Computed values

| compound | space group | case | theory | result | experiment |
|---|---|---|---|---|---|
| Sc2Ti3Si4 | P21/c, No. 14 | - | r²SCAN | plasma energy ħω_p (r2SCAN) 2.14 eV; 300 K resistivity of 8-nm-wide square nanowires calculated with the r²SCAN functional 83.1 μΩ cm; r2SCAN electron-phonon resistivity at 77 K in the Ziman approximation 5.51 μΩ cm; r2SCAN Drude scattering time τ at 300 K 16.6 fs; r2SCAN relative temperature coefficient of the electron-phonon resistivity, d(ln ρ)/dT, at 300 K 0.407 % per K; ρ_max/ρ_min over crystal directions 1.26 | - |
| Hg3BeSe4 | I-42m, No. 121 | - | r2SCAN, at 300 K with vibrations | V(300 K) from r2SCAN with phonon contributions 25.96 A^3/atom | - |
| La2Sc2O | P4/mmm, No. 123 | - | r²SCAN | magnetic moment 0.00 Bohr magnetons per atom | - |
| AgCdAlTe3 | Cm, No. 8 | - | HSEsol | theoretical Eg^dir 1.30 eV; theoretical fundamental gap including spin–orbit effects 1.18 eV; calculated density 5.59 g cm⁻³; E_hull (compound itself excluded from the hull) 20 meV atom⁻¹ | - |
| Ca2MgBi2 | Cmc21, No. 36 | - | r2SCAN, intrinsic part, bands filled at 300 K | r²SCAN intrinsic SHC for a spin current polarized along its flow direction 2 ħ/e S/cm; spin Hall conductivity σSH from the r2SCAN meta-GGA 1 ħ/e S/cm | - |
| CaV3O6 | P42/nmc, No. 137 | - | r2SCAN+U | formation energy per atom -2.69 eV per atom | - |
| HP-bismuth(III) oxide | - | - | r2SCAN with independent particles and HSE06's gap, at 589 nm | birefringence Δn at 589 nm for a photon energy below the direct gap 0.045; real part of the refractive index at 589 nm (provided the direct gap exceeds the photon energy) 2.56 | - |
| Cu2AlBSe4 | I-4, No. 82 | - | r2SCANh | theoretical Eg^dir 2.58 eV; theoretical fundamental gap including spin–orbit effects 2.54 eV; calculated density 5.20 g cm⁻³; E_hull (compound itself excluded from the hull) 17 meV atom⁻¹ | - |
| MnP-type rhodium germanide | - | - | r2SCAN, quasi-harmonic to first order | r²SCAN orientation-averaged coefficient of linear thermal expansion at 300 K 11.1 10⁻⁶/K; mean αL (r²SCAN, 300–1000 K) 11.7 10⁻⁶/K; average Grüneisen parameter at 300 K (r2SCAN) 1.99; (∂P/∂T)_V at 300 K (r2SCAN) 5.19 MPa/K | - |
| NaSn4S8 | F-43m, No. 216 | - | r2SCAN+rVV10 | modulus of rigidity (G) 13 GPa; Young's modulus (Y) 36 GPa | - |
| Bi2O2(SO3) | P1, No. 1 | - | r²SCAN | magnetic moment 0.00 Bohr magnetons per atom | - |
| Sr2Hf7O16 | R-3 | - | HSE | theoretical electronic band gap 6.16 eV | - |
| CuS2 | Pnnm | - | r2SCAN+rVV10, from the optical spectrum | intraband plasma frequency 5.03 eV | - |
| AgCuHgSiS4 | I-4, No. 82 | temperature: 300 | HSE | HSE06 BTE lattice thermal conductivity κL in the best-conducting direction at 300 K 1.26 W/mK; average lattice thermal conductivity without isotope scattering at 300 K from the Boltzmann transport equation using HSE06 1.12 W/mK; HSE06-BTE ratio of four-phonon to total scattering for heat-conducting modes at T = 300 K 26.3 %; mean free path above which phonons carry half of the heat at 300 K (Boltzmann transport, HSE06) 50.5 nm; 300 K lattice thermal conductivity (LTC) along a from the Peierls–Boltzmann equation using HSE06 1.26 W/mK; lattice thermal conductivity along the b axis at 300 K from the Boltzmann transport equation with HSE06 1.26 W/mK | - |
| β-yttrium pyrosilicate | C2/m, No. 12 | - | r²SCAN | theoretical electronic band gap 5.45 eV | - |
| metaarsenic acid | P21/c, No. 14 | - | HSE | theoretical electronic band gap 5.99 eV | - |
| CuAlTeS | I212121, No. 24 | - | r2SCAN with the gap of HSE06, with independent particles | largest principal refractive index at 1310 nm 2.67 | - |
| EuMoO4 | I41/a | - | r²SCAN | maximum local magnetic moment 6.57 μ_B; μ_0M_s 0.98 T; energy of the lowest non-ferromagnetic order relative to the ferromagnetic state 13 meV per magnetic atom | - |
| Ba4SnSb | I41/amd, No. 141 | (112) slab | r²SCAN | E_vac − EF 1.65 eV | - |
| Y2CH | P3m1, No. 156 | - | r²SCAN | formation energy per atom -0.55 eV per atom | - |
| LaIn3 | Pm-3m | - | linear response in r2SCAN | e-ph coupling parameter λ from the r²SCAN meta-GGA 0.58 | electron–phonon coupling constant 0.44 (by McMillan's formula, from Tc and heat capacity) |
| Rh2Sn3S3 | R-3, No. 148 | - | r2SCAN+rVV10 | bulk elastic modulus 108 GPa | - |
| orthorhombic lanthanum titanium trioxide | - | - | r2SCAN+rVV10 | magnetic moment 0.00 Bohr magnetons per atom | LaTiO3 (phase not stated): saturation moment per atom 0.0014 μB (4.2 K, weak ferromagnet) |
| zircon-type thulium vanadate | - | - | r²SCAN | modulus of rigidity (G) 59 GPa; Young's modulus (Y) 156 GPa | - |
| Li2Ta4O11 | R-3c, No. 167 | - | r2SCANh | theoretical Eg^dir 5.00 eV; theoretical fundamental gap including spin–orbit effects 4.70 eV; calculated density 7.48 g cm⁻³; E_hull (compound itself excluded from the hull) 29 meV atom⁻¹ | - |
| Cu2CdSnTe2Se2 | Fmm2 | - | HSE | theoretical electronic band gap 0.53 eV | - |
| Hf2ZrGeO8 | I-42m, No. 121 | (105) slab | r²SCAN | surface energy 1.62 J m⁻² | - |
| AgInS2 | P-4m2 | - | r2SCAN+rVV10 | magnetic moment 0.00 Bohr magnetons per atom | - |
| NbMo4 | C2/m | (111) surface | r²SCAN | surface energy 2.90 J m⁻² | - |
| aluminum monoselenide | R3m, No. 160 | - | r2SCAN+rVV10 | Λ50 at 300 K (phonon BTE, r2SCAN) 97.5 nm; four-phonon (4ph) share of scattering among the phonons responsible for heat transport at 300 K from the Peierls–Boltzmann equation in r2SCAN 10.2 % | - |
| BaLa2ZnS5 | I4/mcm, No. 140 | - | HSE | theoretical electronic band gap 2.30 eV | - |
| Ag2HgGeTe3S | Cm | - | r2SCAN+rVV10 | εs 16.4 | - |